Calculated properties

Crystal, Symmetry, Method, Remark, Result, observed
LaMoO4, Cmcm, r2SCAN+U, -, pressure derivative of the band gap -18.1 meV/GPa; calculated change in band gap per unit volumetric strain 1.50 eV; calculated a_V (lowest direct gap) 1.54 eV; slope of ln(magnetic moment) vs. ln(volume) 0.17; B 82.7 GPa, -
Hf2N2Te, Immm, DFT (r2SCAN), -, pressure derivative of the band gap 29.4 meV/GPa; calculated change in band gap per unit volumetric strain -3.59 eV; calculated a_V (lowest direct gap) -2.64 eV; B 122 GPa, -
C10H12CuN4O4, P21/c, r2SCAN+rVV10, -, pressure derivative of the band gap 4.9 meV/GPa; calculated change in band gap per unit volumetric strain -0.08 eV; calculated a_V (lowest direct gap) -0.08 eV; B 16.2 GPa, -
β-B2O3, -, DFT (r2SCAN), -, pressure derivative of the band gap 62.2 meV/GPa; calculated change in band gap per unit volumetric strain -10.6 eV; B 171 GPa, "bulk modulus 169 GPa (powder, synchrotron X-ray diffraction in a diamond anvil cell)"
Mg7H4P6O24, P-1, DFT (r2SCAN), -, pressure derivative of the band gap 57.8 meV/GPa; calculated change in band gap per unit volumetric strain -6.07 eV; calculated a_V (lowest direct gap) -6.55 eV; B 105 GPa, -
Sb3O4F, Cc, r2SCAN+rVV10, -, pressure derivative of the band gap -51.5 meV/GPa; calculated change in band gap per unit volumetric strain 1.33 eV; calculated a_V (lowest direct gap) 0.87 eV; B 25.9 GPa, -
C12H18MoN6O3, R-3, r2SCAN+rVV10, -, pressure derivative of the band gap -49.4 meV/GPa; calculated change in band gap per unit volumetric strain 0.75 eV; calculated a_V (lowest direct gap) 0.35 eV; B 15.2 GPa, -
SrSnO3, Imma, DFT (r2SCAN), -, pressure derivative of the band gap 68.8 meV/GPa; calculated change in band gap per unit volumetric strain -11.2 eV; calculated a_V (lowest direct gap) -11.2 eV; B 162 GPa, -
SrBaGe, Pnma, DFT (r2SCAN), -, pressure derivative of the band gap -54.3 meV/GPa; calculated change in band gap per unit volumetric strain 1.53 eV; calculated a_V (lowest direct gap) 1.53 eV; B 28.2 GPa, -
Au2SrGeSe4, I222, r2SCAN+rVV10, -, pressure derivative of the band gap -208 meV/GPa; calculated change in band gap per unit volumetric strain 6.46 eV; calculated a_V (lowest direct gap) 6.46 eV; B 31.0 GPa, -
SrKAs, Pnma, r2SCAN+rVV10, -, pressure derivative of the band gap 156 meV/GPa; calculated change in band gap per unit volumetric strain -3.90 eV; calculated a_V (lowest direct gap) -3.90 eV; B 24.9 GPa, -
Cr2MnNiO6, R3, r2SCAN+U, -, pressure derivative of the band gap 8.6 meV/GPa; calculated change in band gap per unit volumetric strain -1.91 eV; calculated a_V (lowest direct gap) -1.71 eV; slope of ln(magnetic moment) vs. ln(volume) 0.38; B 224 GPa, -
Ta2FeZn2O8, C2/c, r2SCAN+U, -, pressure derivative of the band gap -35.2 meV/GPa; calculated change in band gap per unit volumetric strain 5.01 eV; calculated a_V (lowest direct gap) 4.49 eV; slope of ln(magnetic moment) vs. ln(volume) 0.06; B 143 GPa, -
V5Se2S6, C2/m, DFT (r2SCAN), -, pressure derivative of the band gap -4.6 meV/GPa; calculated change in band gap per unit volumetric strain 0.32 eV; calculated a_V (lowest direct gap) 0.05 eV; slope of ln(magnetic moment) vs. ln(volume) 0.32; B 69.2 GPa, -
NiSrSi2O6, C2/c, r2SCAN+U, -, pressure derivative of the band gap 28.5 meV/GPa; calculated change in band gap per unit volumetric strain -3.63 eV; calculated a_V (lowest direct gap) -3.62 eV; slope of ln(magnetic moment) vs. ln(volume) -0.01; B 127 GPa, -
CsB5O6(OH)4·2H2O, C2/c, r2SCAN+rVV10, -, pressure derivative of the band gap 170 meV/GPa; calculated change in band gap per unit volumetric strain -3.93 eV; calculated a_V (lowest direct gap) -3.93 eV; B 23.1 GPa, -
PdK2As2, Cmcm, r2SCAN+rVV10, -, pressure derivative of the band gap -87.4 meV/GPa; calculated change in band gap per unit volumetric strain 2.20 eV; calculated a_V (lowest direct gap) 1.61 eV; B 25.2 GPa, -
TiMnSm2O6, P21/c, r2SCAN+U, 4f levels left out; 4f moments left out, pressure derivative of the band gap -35.0 meV/GPa; calculated change in band gap per unit volumetric strain 6.06 eV; calculated a_V (lowest direct gap) 5.69 eV; slope of ln(magnetic moment) vs. ln(volume) 0.07; B 173 GPa, -
ZnAu2(CN)8·8H2O, P-1, r2SCAN+rVV10, -, pressure derivative of the band gap -131 meV/GPa; calculated change in band gap per unit volumetric strain 2.17 eV; calculated a_V (lowest direct gap) 2.19 eV; B 16.6 GPa, -
ScLi2RbBr6, R-3, r2SCAN+rVV10, -, pressure derivative of the band gap -11.7 meV/GPa; calculated change in band gap per unit volumetric strain 0.17 eV; calculated a_V (lowest direct gap) -0.06 eV; B 14.8 GPa, -
TiVCoAl, F-43m, DFT (r2SCAN), -, pressure derivative of the band gap -7.8 meV/GPa; calculated change in band gap per unit volumetric strain 1.20 eV; slope of ln(magnetic moment) vs. ln(volume) 1.12; B 154 GPa, -
ScAgTe2, P-421m, r2SCAN+rVV10, -, pressure derivative of the band gap -14.5 meV/GPa; calculated change in band gap per unit volumetric strain 0.79 eV; calculated a_V (lowest direct gap) 0.65 eV; B 54.3 GPa, -
ScPb4Sb3O13, R3m, DFT (r2SCAN), -, pressure derivative of the band gap -1.9 meV/GPa; calculated change in band gap per unit volumetric strain 0.27 eV; calculated a_V (lowest direct gap) -1.03 eV; B 141 GPa, -
magnesite (MgCO3), -, DFT (r2SCAN), -, pressure derivative of the band gap 13.4 meV/GPa; calculated change in band gap per unit volumetric strain -1.52 eV; calculated a_V (lowest direct gap) -0.07 eV; B 113 GPa, "bulk modulus 103 GPa (magnesite, powder, K0' = 4, high-pressure X-ray diffraction)"
cubic spinel Zn2GeO4, Fd-3m, DFT (r2SCAN), -, pressure derivative of the band gap 32.1 meV/GPa; calculated change in band gap per unit volumetric strain -6.25 eV; calculated a_V (lowest direct gap) -6.25 eV; B 195 GPa, "Zn2GeO4 (R-3): bulk modulus 117.8 GPa (powder, 295 K, synchrotron X-ray diffraction in a diamond anvil cell)"
Fe4P3O12, Cc, r2SCAN+U, -, pressure derivative of the band gap -8.4 meV/GPa; calculated change in band gap per unit volumetric strain 1.02 eV; calculated a_V (lowest direct gap) 1.01 eV; slope of ln(magnetic moment) vs. ln(volume) 0.02; B 121 GPa, -
C8H6ClN3O, P-1, r2SCAN+rVV10, -, pressure derivative of the band gap -107 meV/GPa; calculated change in band gap per unit volumetric strain 1.45 eV; calculated a_V (lowest direct gap) 1.34 eV; B 13.6 GPa, -
TlK5Br6, C2/m, r2SCAN+rVV10, -, pressure derivative of the band gap 5.9 meV/GPa; calculated change in band gap per unit volumetric strain -0.11 eV; calculated a_V (lowest direct gap) -0.11 eV; B 18.4 GPa, -
Mn2CaF10, C2, r2SCAN+U, -, pressure derivative of the band gap 50.9 meV/GPa; calculated change in band gap per unit volumetric strain -1.29 eV; calculated a_V (lowest direct gap) -1.20 eV; slope of ln(magnetic moment) vs. ln(volume) 0.03; B 25.3 GPa, -
SrMo3B4O12, P1, r2SCAN+U, -, pressure derivative of the band gap -3.2 meV/GPa; calculated change in band gap per unit volumetric strain 0.48 eV; calculated a_V (lowest direct gap) 0.45 eV; slope of ln(magnetic moment) vs. ln(volume) 0.21; B 149 GPa, -
Ta2Ca2O7, C2/m, DFT (r2SCAN), -, pressure derivative of the band gap 21.6 meV/GPa; calculated change in band gap per unit volumetric strain -1.96 eV; calculated a_V (lowest direct gap) -2.18 eV; B 90.7 GPa, -
NiGeF6, P-31c, r2SCAN+U, -, pressure derivative of the band gap 33.1 meV/GPa; calculated change in band gap per unit volumetric strain -1.97 eV; calculated a_V (lowest direct gap) -1.76 eV; slope of ln(magnetic moment) vs. ln(volume) -0.03; B 59.4 GPa, -